First-principles data

Within HSE03, AlB5As6 (Pm) is found to have a theoretical band gap Eg of 1.0 eV. the tetragonal InSc3YN5 (110) surface (I4mm) (6.9 Å thick film) was studied in HSE06+D3(BJ), where its theoretical band gap Eg equals 2.0 eV. Within PBEsol, the orthorhombic CuPt2Co (110) surface (Pmmm) (6.5 Å thick film) is found to have a theoretical band gap Eg of 0.0 eV. monoclinic lithium metaborate was studied in BLYP, where its theoretical band gap Eg equals 5.8 eV. In experiments on it, the optical gap is 7.56 eV (vacuum-UV transmission cutoff). Within LDA, monoclinic Sn2Pb3S5 (C2/m) is found to have a theoretical band gap Eg of 0.3 eV. Within PBEsol, Ir4NiPd3Ge3Si5 (Pm) is found to have a theoretical band gap Eg of 0.0 eV. L12 Pb3La (Pm-3m) was studied in revPBE, where its theoretical band gap Eg equals 0.0 eV. Experimentally, Pb3La (Pm-3m) has a band gap of 0 eV (Cu3Au type, a metal, no gap). Within PBE0@PBE, InAlSb2 (R3m) is found to have a theoretical band gap Eg of 1.4 eV. InScN2 (Cm) was studied in PBEsol, where its theoretical band gap Eg equals 1.5 eV. Within rVV10, monoclinic Al3Sc2YN6 (P2/m) is found to have a theoretical band gap Eg of 0.8 eV. Within PBEsol, Pd4Se4TeS3 (P1) is found to have a theoretical band gap Eg of 0.0 eV. hexagonal WTaN2 (P-6) was studied in PBEsol, where its theoretical band gap Eg equals 0.0 eV.